compound & space group & system & experimental value & theory & remark & result \\
\hline
KNbSe2 & P63/mmc & - & - & hybrid DFT (HSE06) & - & calculated least direct gap 1.43 eV \\
defect chalcopyrite Ga₂ZnSe₄ & - & - & density = 5.21 g/cm³ (defect chalcopyrite, structure assignment uncertain) & r2SCAN+rVV10 & - & density 5.21 g/cm³; energy above competing phases -28 meV/atom; cohesive energy 3.41 eV/atom \\
PTI (C₂HN₃) & P6₃/mcm & (0001)-oriented surface & - & r2SCAN+rVV10 & - & surface energy 0.11 J/m2 \\
β-GeBr₄ & - & - & - & r2SCAN+rVV10 & - & shear modulus 5 GPa; Young's modulus 13 GPa \\
Sc3TiCo4 & Im-3m & - & - & DFT (r2SCAN) & - & net magnetic moment 0.18 μB/atom \\
CrCoB₂O₆(0 0 1) surface & C2/c & - & - & r2SCAN+U & - & surface energy 1.05 J/m2 \\
Sr3FeVReO9 & P-3m1 & - & - & DFT (r2SCAN) & - & formation energy -2.62 eV/atom \\
Ti5WO13 & P-1 & - & - & hybrid DFT (HSE06) & - & net magnetic moment 0.00 μB/atom \\
Bi₃Rh₂CoHf₃(0 0 1) surface & Pnma & - & - & DFT (r2SCAN) & - & work function 3.81 eV \\
CdP & Pbca & - & - & r2SCAN+rVV10 & - & bulk modulus 71 GPa \\
Sn₂CaLi₄Ge₂Te₇ & C2/m & - & - & r2SCANh & - & net magnetic moment 0.00 μB/atom \\
Al₂₂Mn₃C₁₄ & P2/c & - & - & DFT (r2SCAN) & - & volume 12.0 Å³/atom \\
Be₂PH & Pm & - & - & an NMR calculation (GIPAW in r2SCAN-L) & - & largest span of ³¹P's shielding 303 ppm \\
Hg₂KF₅ & P2₁/c & element: F & - & r2SCAN, harmonic & - & lowest optical phonon at Γ (negative if imaginary) by r2SCAN 45 cm⁻¹; highest phonon at Γ without the LO shift by r2SCAN 380 cm⁻¹; lowest phonon among the waves that double the cell (negative if imaginary) by r2SCAN 25 cm⁻¹; most imaginary phonon (negative, or 0 if there is none) by r2SCAN 0 cm⁻¹; top of the phonon spectrum by r2SCAN 389 cm⁻¹; mean phonon frequency by r2SCAN 180 cm⁻¹ \\
Al₂MgS₄ & R-3m & - & Al2MgS4 (Pnma): band gap = 4.14 eV (single crystal, 300 K, optical energy gap) & HSE06+D3 & - & calculated band gap 2.94 eV \\
Hg2MnTe3 & Imm2 & - & - & DFT (r2SCAN) & - & density 6.84 g/cm³; energy above competing phases 11 meV/atom; cohesive energy 2.15 eV/atom \\
LiBC & P6₃/mmc & - & - & DFT (r2SCAN) & - & net magnetic moment 0.00 μB/atom \\
Pd₂CuRb₂S₄ & Fmmm & - & - & r2SCAN+rVV10 & - & shear modulus 10 GPa; Young's modulus 26 GPa \\
Ni₄MgO₈ & R-3m & - & - & Boltzmann equation in r2SCAN+U & without scattering by spins & ratio of the best direction's lattice thermal conductivity to the worst's at 300 K by the Boltzmann equation in r2SCAN+U 4.59; lattice thermal conductivity in its worst direction at 300 K by the Boltzmann equation in r2SCAN+U 9.68 W/(m K); mean lattice thermal conductivity in r2SCAN+U at 300 K 32.9 W/(m K) \\
Ag₃NSeO₃ & R3c & - & - & phonons at Γ and the response to a field (r2SCAN) & - & static permittivity, as AMSET was given it 8.9; polar phonon's effective energy 25 meV \\
Be₅Pt & F-43m & - & - & hybrid DFT (HSE06) & - & calculated least direct gap 1.08 eV \\
WMo & Cmmm & (111) surface & - & DFT (r2SCAN) & - & surface energy 3.28 J/m2 \\
W₃Zn₂O₈ & P6₃mc & - & - & DFT (r2SCAN) & - & density 9.34 g/cm³; energy above competing phases -8 meV/atom; cohesive energy 5.80 eV/atom \\
Sc₂PbTe₄ & Pnma & - & - & hybrid DFT (HSE06) & - & volume 30.7 Å³/atom \\